With the free ion's multiplets, we obtain for DyZnGa (P63/mmc, No. 194) a free f ion's effective moment at 300 K of 10.6 μB.
With DFT (r2SCAN), we obtain for the (210) UNi4Cu surface (F-43m, No. 216) a surface energy of 2.26 J/m2.
Calculations on Ni_Ga in β-Ga2Se3 (Cc, No. 9) with the study of a defect (r2SCAN, along one configuration coordinate) yield a width of the defect's emission band at half its height, at 300 K of 0.29 eV and a defect's Huang-Rhys factor of 13.9.
With HSE06 with spin-orbit coupling, we obtain for AuGeTe (Pmn21, No. 31) a narrowing of HSE06's band gap by spin-orbit coupling of 0.00 eV.
Calculations on ThPd5Au2 (I4/mmm) with DFT (r2SCAN) yield an energy of formation of -0.58 eV/atom.
Calculations on Co2P (Pnma, No. 62) (no spin) with DFT (r2SCAN) yield an energy of formation of -0.36 eV/atom. In experiments on Co2P (Pnma), the formation enthalpy is -196 kJ/mol, or -0.677 eV/atom (298 K).
With DFT (r2SCAN), we obtain for the (0001) surface of LaZnGa (P63/mmc) a surface energy of 1.16 J/m2.
Calculations on Ta2B (I4/mcm) with DFT (r2SCAN) yield an energy of formation of -0.59 eV/atom.
With hybrid DFT (HSE06), we obtain for Al2GeTe (Pmc21, No. 26) a computed band gap of 1.31 eV.
With DFT (r2SCAN), we obtain for the (210) BiPdS surface (P213, No. 198) a surface energy of 0.71 J/m2.
Calculations on Gd4C2I5 (C2/m, No. 12) with hybrid DFT (HSE06) yield a computed band gap of 0.00 eV.
Calculations on the (0001) Ho3CrO6 surface (R-3, No. 148) with r2SCAN+U (remark: may be polar) yield a surface energy of 1.64 J/m2.
With DFT (r2SCAN), we obtain for the (011) NaSr2Ga7 surface (C222, No. 21) (remark: on (011), next to Ga, Na and Sr) a barrier to splitting gaseous H2 in r2SCAN of 0.588 eV, a barrier to splitting adsorbed H2 in r2SCAN of 0.68 eV, a transition-state energy for splitting H2 in r2SCAN of 0.59 eV and an energy of H2's fragments side by side in r2SCAN of 0.26 eV.
Calculations on h-ZrRuAs with DFT (r2SCAN) yield an energy of formation of -0.95 eV/atom.
With DFT (r2SCAN), we obtain for K2NaBP2 (C2/m, No. 12) a density of 1.78 g/cm³, an energy above competing phases of -14 meV/atom and a cohesive energy of 3.16 eV/atom.
With hybrid DFT (HSE06), we obtain for Ba4In2Te2Se5 (P4/mbm, No. 127) a computed band gap of 2.66 eV.
Calculations on Y3GaO6 (Cmc21, No. 36) with hybrid DFT (HSE06) yield a computed least direct gap of 5.57 eV. Experimentally, it has a band gap of 5.49 eV (powder, UV-visible absorption).
With DFT (r2SCAN), we obtain for Mo2BC (Cmcm, No. 63) a volume of 10.3 Å³/atom.
Calculations on BaLa17Sc6O36 (P1, No. 1) with DFT (r2SCAN) yield a bulk modulus of 125 GPa.
With DFT (r2SCAN), we obtain for Cs2NiAs2 (Cmcm, No. 63) a net moment of 0.00 μB/atom.
Calculations on PbSn4Te5 (R-3m, No. 166) with r2SCAN+rVV10 yield a shear modulus of 31 GPa and a Young's modulus of 77 GPa.
Calculations on BaPb3Te4 (Cmmm, No. 65) with hybrid DFT (HSE06) yield a computed least direct gap of 1.49 eV.
With RPBE, we obtain for the (20-1) Er2Pd5Au5 surface (C2/m, No. 12) a surface energy of 0.86 J/m2.
With DFT (r2SCAN), we obtain for the (331) PmAg2Cd surface (Fm-3m, No. 225) a surface energy of 1.02 J/m2.
With DFT (r2SCAN), we obtain for the (112) ScFe2SiC surface (Cmcm, No. 63) a work function of 4.37 eV.
With DFT (r2SCAN), we obtain for Pd3S8 (R-3, No. 148) a shear modulus of 21 GPa and a Young's modulus of 58 GPa.
With DFT (r2SCAN), we obtain for the dilute limit of Ca doping in ScHf3N (Pmn21, No. 31) a heat of solution of Ca of 1.64 eV, a heat of solution of Ca at saturation of 1.64 eV and a change of volume by one atom of Ca of 6.6 Å³.
With r2SCAN+rVV10, we obtain for Sm2ZrS5 (Pnma, No. 62) a bulk modulus of 91 GPa.
Calculations on Cd2V2O7 (P-1) with DFT (r2SCAN) yield a density of 5.17 g/cm³, an energy above competing phases of 6 meV/atom and a cohesive energy of 5.00 eV/atom.
Calculations on Hg_Ga in Ag2Ga2SeS3 (C2, No. 5) with r2SCAN, against HSE06's band edges yield a defect's donor level, below the conduction-band bottom of 1.81 eV, a defect's acceptor level, above the valence-band top of 0.22 eV, a defect's deepest level, from the nearer band edge of 0.22 eV, a peak of the defect's emission of 1.74 eV and a defect's classical barrier to capture of 7.06 eV.
Calculations on Fe8Ga (I4/mmm, No. 139) with DFT (r2SCAN) yield an energy of the cheapest swap of two unlike atoms of -0.30 eV.
With DFT (r2SCAN), we obtain for ThBC (P4122) a net moment of 0.00 μB/atom.